DFT results

beta-Ge3N4 (space group P63/m); PET-OMATPES (a learned potential that was trained on r2SCAN), at its own relaxed structure and not DFT's; volume 12.4 Å³ per atom
Re2O7 (space group P2_12_12_1, No. 19); revTPSS (remark: it relaxed far from the starting structure); volume 17.7 Å³ per atom [experiment: volume 14.38 Å³/atom (diffraction)]
CoP2 (space group P2_1/c, No. 14); HSE06+D3; volume 12.2 Å³ per atom
Zr5Sn3 (space group P63/mcm); optB86b-vdW; volume 22.4 Å³ per atom